Computed values

Ag3Cu8AuO6 in C2/m, temperature: 600, bands: hse06, carriers: electrons, doping: 19 by strained cells' stresses (r²SCAN+U) → longitudinal elastic modulus (AMSET input) 100 GPa
IrRe7 in P-6m2, hexagonal by time-dependent LDA → energy of the dominant peak in the electron energy-loss spectrum from time-dependent DFT 28.9 eV
diiridium phosphide in Fm-3m, cubic, spin-orbit: if heavy by the bands' velocities (r²SCAN, with PBEsol's spin-orbit correction) → plasma frequency (r2SCAN, with any SOC correction) 7.33 eV
BiF4Rb in Ama2, orthorhombic by DFT (r2SCAN) → calculated E_g 5.44 eV
La4O15PbTi4 in P-3c1, trigonal by DFT (PBEsol) → modulus of rigidity 78 GPa, tensile modulus 204 GPa
Fe2S4Sn in P-42m, tetragonal by DFT (r2SCAN) → modulus of rigidity 25 GPa, tensile modulus 63 GPa
O5Tl5V in P1, triclinic by r²SCAN+rVV10 → volumetric mass density 8.71 g/cm3, ΔE vs. competing phases 18 meV/atom, atomization energy per atom 4.21 eV/atom
PdSeS in P212121, temperature: 300 by r²SCAN+rVV10 → lattice thermal conductivity along the most conductive direction at 300 K (BTE, r2SCAN) 20.23 W m-1 K-1, average LTC at 300 K excluding isotope scattering, from r2SCAN Boltzmann transport calculations 13.46 W m-1 K-1, four-phonon scattering fraction for heat-carrying modes at 300 K from the Boltzmann transport equation with r2SCAN 10.0 %, mean free path above which phonons carry half of the heat at 300 K (Boltzmann transport, r²SCAN) 79.3 nm, BTE-calculated LTC along the a axis at 300 K using r2SCAN 16.59 W m-1 K-1, κ_L along b at 300 K (r2SCAN, phonon BTE) 20.23 W m-1 K-1
CrMg4S5 in C2/m, monoclinic by hybrid DFT (HSE06) → calculated minimum direct band gap 1.91 eV
AgCuO2 in P63/mmc, hexagonal by r²SCAN+U → B_0 149 GPa [lab value: AgCuO2 (C2/m): bulk modulus 118.2 GPa (high-pressure X-ray powder diffraction to 36 GPa)]
As4Sr3 in Fdd2, orthorhombic by r²SCAN+rVV10 → net magnetic moment μ 0.00 μB per atom
Sn2Ge2SeS3 in Pm by DFT (r2SCAN) → energy separation to the next conduction band at the CBM 0.20 eV, smallest energy separation to the next band among states near the valence band maximum 0.20 eV, effective hole mass m_h* along the direction of smallest mass 0.26 mₑ, largest principal effective mass of holes 2.64 mₑ, absolute VBM offset between spin channels 0.00 eV, vertical energy spacing from the valence band edge to the next band below 0.57 eV